compound & space group & case & theory & remark & result & experiment \\
\hline
V2O5 & P2/m & at 5 GPa & r2SCAN+rVV10 & doubtful: it includes the strain energy of another functional's geometry & enthalpy relative to the I4/mmm phase -208.0 meV atom⁻¹ & - \\
HfSnSi2O8 & Immm & - & MACE-MPA-0 (machine-learned potential) & - & lowest zone-center optical phonon frequency (negative if imaginary) 68.27 cm⁻¹ & - \\
β-GaAlO3 & C2/m & - & PBE+D3 & - & calculated minimum direct energy gap 3.018 eV & GaAlO3 (alloy, R-3c): band gap 6.45 eV (film, XPS energy-loss onset) \\
Al$_5$P$_3$As$_2$ & #160 & - & GFN1-xTB (tight binding) & - & V/N 21 Å3/atom & - \\
AlBN2 & P3m1 & - & GW (G₀W₀@PBE) & - & calculated minimum direct energy gap 6.468 eV & - \\
gold monochloride & #139 & - & r2SCAN+rVV10 & - & DOS near E$_F$ (about ±0.2 eV) 0.300 states/eV per atom; average Fermi velocity 6.023 10⁵ m/s & - \\
SiSn & P-3m1 & - & GGA-PBE & - & cell parameter a 4.209 angstrom; unit-cell edge length c 7.187 angstrom; calculated density 4.422 g/cc; mean distance to the closest neighbouring atom 2.568 angstrom; shortest interatomic distance involving Sn 2.624 angstrom & - \\
ordered CdS$_{0.25}$Se$_{0.25}$Te$_{0.5}$ & No. 160 & +4.5% isotropic strain within the (0001) plane & GGA-PBE & - & E$_{strained}$ − E$_{unstrained}$ 25.90 meV atom⁻¹; average in-plane stress (tensile positive) 2.858 GPa & - \\
germanium monoselenide & #194 & - & rev-vdW-DF2 & - & ΔH$_f$ -0.2 eV per atom & GeSe (Pnma): formation enthalpy -50.3 kJ/mol, or -0.261 eV/atom (298.15 K, fluorine combustion calorimetry) \\
MgCdIn$_4$Te$_8$ & #216 & - & rSCAN & doubtful: it includes the strain energy of another functional's geometry & ΔH$_f$ -0.5 eV per atom & - \\
Sc2AlBN4 & Pm & - & LDA & doubtful: it includes the strain energy of another functional's geometry & ΔH$_f$ -1.6 eV per atom & - \\
TiMo & #221 & - & r²SCAN & - & ΔH$_f$ 0.0 eV per atom & - \\
Bi$_2$VSbO$_8$ & #82 & with the lattice vectors of Bi$_2$VAsO$_8$ & GGA-PBEsol & - & effective mass of electrons 2.23 m_0 & - \\
PtFe$_3$ & #166 & - & WC & - & total magnetic moment per atom 2.1 μ_B/atom & PtFe3 (Cu3Au (L1_2) type, ordered, Pm-3m): saturation moment per atom 2.2 μB (extrapolated to 0 K, magnetization) \\
La$_2$VCrO$_6$ & #123 & - & SevenNet-0 (machine-learned potential) & without LO-TO splitting & ω$_{max}$(Γ) 621 cm⁻¹ & - \\
GeSiO$_4$ & #3 & with the lattice vectors of SnSiO$_4$ & HSE06@PBE & - & calculated band gap 5.6 eV & - \\